Calculated properties

| crystal | symmetry | system | method | remark | result | observed |
|---|---|---|---|---|---|---|
| tetragonal Li₂MgSiSe₄ | #121 | - | PET-OMAD-S (machine-learned potential) | - | enthalpy of formation -0.96 eV atom⁻¹ | - |
| Bi₂Cs₃Br₉ perovskite | - | under biaxial strain of +3% in the (0001) plane | DFT-PBEsol | without LO-TO splitting | maximum zone-center phonon frequency (no LO-TO splitting) 185 cm-1 | unstrained Bi2Cs3Br9 (vacancy-ordered layered perovskite, P-3m1): highest zone-centre phonon 190 cm⁻¹ (300 K, Raman spectroscopy) |
| hexagonal TiSe | #194 | ε = +1% along [0001], all other strain components zero | LDA (VWN) | - | calculated bandgap 0.00 eV | - |
| rhombohedral Rb₂CsPF₆ | #146 | - | DFT (r2SCAN) | - | calculated lowest direct bandgap 5.359 eV | - |
| Ba4SbICl4 | Cm | +0.5% uniaxial strain along [010] | DFT (r2SCAN) | without LO-TO splitting | maximum zone-center phonon frequency (no LO-TO splitting) 187 cm-1 | - |
| tetragonal HgMn₄SeTe₄ | #82 | - | MACE-MPA-0 (machine-learned potential) | not the ground state | C44 18.40 GPa; ν_H 0.351; polycrystalline longitudinal sound velocity 3.350 km/s; polycrystalline transverse sound velocity 1.603 km/s; θ_D from elastic constants 168.8 K | - |
| rhombohedral Lu₄Sr₃O₉ | #146 | - | DFT-PBEsol | - | average ε_∞ 4.082; zero-frequency electronic refractive index (directional average) 2.020; birefringence Δn (n_e − n_o) 0.033 | - |
| rhombohedral In₂Ni₃Se₂ | #166 | under biaxial strain of -0.75% in the (112̄0) plane | DFT-PBEsol | without LO-TO splitting | maximum zone-center phonon frequency (no LO-TO splitting) 341 cm-1 | - |